DFT results

| Formula | Space group | System | Method | Remark | Result | lab value |
|---|---|---|---|---|---|---|
| yttrium monoaluminate (YAlO3) | #155 | neutral hydrogen interstitial (H_i), 40-atom cell, chemical potentials of the pure elements | DFT-PBE | doubtful: it includes the strain energy of another functional's geometry | defect formation enthalpy ΔH_f 2.31 eV | - |
| Si3Ge | P-4m2 | - | DFT-PBEsol | - | largest normal-mode wavenumber at the simulation cell's Brillouin-zone center 486.0 cm⁻¹ | - |
| tantalum diboride (TaB2) | #65 | - | LAK | - | electronic density of states near the Fermi level (within about 0.4 eV) 0.317 states/eV per atom | - |
| Zr4S2Se3Te3 | P3m1 | - | PBE0 | - | calculated maximum gap around the Fermi energy 1.040 eV; calculated occupied-unoccupied gap 1.040 eV | - |
| PdPtSi | #12 | (1 0 0) slab, slab thickness = 9.8 Å | optB88-vdW | - | electronic density of states near the Fermi level (within about 0.2 eV) 0.334 states/eV per atom | - |
| MgZnO2 | P3m1 | neutral Zn vacancy (site 1 of 2), 32-atom cell | hybrid DFT (HSE06) | - | calculated maximum gap around the Fermi energy 2.460 eV; calculated occupied-unoccupied gap 0.507 eV; net magnetic moment of the simulation cell (spin only) 2 Bohr magnetons; largest single-site spin moment (m_max) 0.475 Bohr magnetons | MgZnO2 (alloy, P63mc): band gap 4.5 eV (film) |
| 1T-HfS2 | P-3m1 | neutral H interstitial, 27-atom cell | optB88-vdW | doubtful | net magnetic moment of the simulation cell (spin only) 0.209 Bohr magnetons; largest single-site spin moment (m_max) 0.019 Bohr magnetons | - |
| Al3Ag | - | thin (11-20)-oriented layer, approximately 10 Å thick | DFT-PBEsol | - | unit-cell parameter a 4.951 Å; b 9.224 Å; mean nearest-neighbour (NN) spacing 2.728 Å; vertical distance between the top and bottom atoms 8.498 Å | - |
| In2NAs | Pmn21 | (100) surface, 3.9 Å film | DFT-PBEsol | doubtful: it includes the strain energy of another functional's geometry | surface energy γ 0.48 J m⁻² | - |
| SnHfTeSSe2 | - | 2D slab | DFT-PBEsol | doubtful: it includes the strain energy of another functional's geometry | enthalpy of mixing from the two-dimensional end members HfSnS2Se2 and HfSnTe2Se2 of the same structure type 6.907 meV/atom | - |
| Ta3Ge2Si4 | - | thin (001)-oriented layer, ~13 Å slab cut parallel to the {0001} planes of the hexagonal parent structure | DFT-PBE | - | work function φ 4.19 eV | - |
| MoIn2O6 | #136 | (0 0 1) slab, slab thickness = 9.6 Å | DFT-PBEsol | - | ionization potential 4.71 eV | - |
| CaMgO2 | #166 | neutral missing oxygen atom (v_O), 28-site supercell | PBEsol0 | doubtful | calculated maximum gap around the Fermi energy 3.223 eV | - |
| ZnSnMg6O8 | #12 | substitutional aluminum impurity at the magnesium site (Al_Mg) (site 1 of 3), Al doping level: 16.7% | rSCAN | - | calculated maximum gap around the Fermi energy 1.512 eV; calculated occupied-unoccupied gap 0.000 eV | - |
| ordered GaAs0.8Sb0.2 | #8 | (0 1 0) slab, slab thickness = 6.1 Å | DFT-PBEsol | - | mean nearest-neighbour (NN) spacing 2.463 Å; distance between the top and bottom atomic planes of the slab 4.837 Å; shortest interatomic distance d_min 2.423 Å | - |
| CdPbTe2 | - | neutral missing lead atom (v_Pb) in a sheet, 36-site supercell | PBE+D3(BJ) | doubtful | work function φ 3.48 eV | - |
| marcasite iron ditelluride | #58 | neutral missing iron atom (v_Fe), in the tellurium-rich limit, using a cell of 24 atoms | SevenNet-l3i5 (machine-learned potential) | - | defect formation enthalpy ΔH_f 0.25 eV | - |
| ordered TiGa0.5Al0.5 | #47 | neutral aluminum-on-titanium antisite defect (Al_Ti), 32-site supercell | DFT-PBE | - | electronic density of states near the Fermi level (within about 0.4 eV) 0.760 states/eV per atom | - |
| Hf5ZrC5N | #8 | - | DFT-PBEsol | - | ΔH_f -1.27 eV/atom | - |
| Sc2YN3 | #10 | neutral missing nitrogen atom (v_N) (site 3 of 4), 24-atom cell, chemical potentials of the pure elements | DFT (LDA) | doubtful: it includes the strain energy of another functional's geometry | defect formation enthalpy ΔH_f 3.84 eV | - |
| Ru2Cu3Al5 | P4/mmm | Zn substituting for Al (next to 6 Al and 8 Ru), 1 in 20 | DFT-PBE | - | electronic density of states near the Fermi level (within about 0.4 eV) 0.364 states/eV per atom | - |
| manganese disulphide (MnS2) | #205 | - | DFT-PBE | - | volume 14.1 Å³/atom | - |
| Hf3SSe5 | #146 | 2D slab, 1-layer-thick film | HSE06@PBE | - | CBM depth below vacuum 4.58 eV | - |
| Ag2KAsO4 | #121 | (1 0 0) slab, slab thickness = 11.8 Å | DFT (r2SCAN) | - | ionization potential 5.47 eV | - |
| TaWMo2Se8 | P-6m2 | neutral Mo vacancy, 36-atom cell | PBE+D3(BJ) | - | mean outward NN displacement Δr around the defect -0.005 Å; displacement d_max of the most displaced host atom 0.042 Å | - |
| CdSiN2 | #160 | substitutional copper impurity at the cadmium site (Cu_Cd), 1 in every 7 substituted | MACE-MPA-0+D3(BJ) (machine-learned potential) | - | substitutional energy -0.33 eV | - |
| gallium(III) antimonide (GaSb) | #119 | neutral missing antimony atom (v_Sb), Ga-rich chemical potentials, 32 atoms per supercell, biaxial ε_∥ = +3% in (001) | DFT-PBEsol | - | defect formation enthalpy ΔH_f 2.79 eV | - |
| NiPtSi2 | #6 | - | DFT-PBEsol | - | electronic density of states near the Fermi level (within about 0.4 eV) 0.280 states/eV per atom | - |
| In7P2As5 | #160 | - | DFT (r2SCAN) | - | unit-cell parameter a 4.279 Å; unit cell dimension c 73.36 Å | - |
| zinc-blende indium monoantimonide | - | (1 1 0) slab, slab thickness = 9.2 Å | r²SCAN+rVV10 | - | calculated bandgap 0.97 eV | bulk InSb (zincblende, F-43m): band gap 0.18 eV (298 K) |
| Ba2SnPbZr4O12 | Amm2 | - | SCAN | doubtful | hole conductivity effective mass (directional harmonic mean) 1.212 m0 | - |
| ZnNi | - | thin (110)-oriented layer, ~12 Å thick, outermost Zn replaced by Mn | DFT-PBE | - | mean nearest-neighbour (NN) spacing 2.499 Å; vertical distance between the top and bottom atoms 9.769 Å; substituent–host nearest-neighbor distance in the film 2.534 Å | - |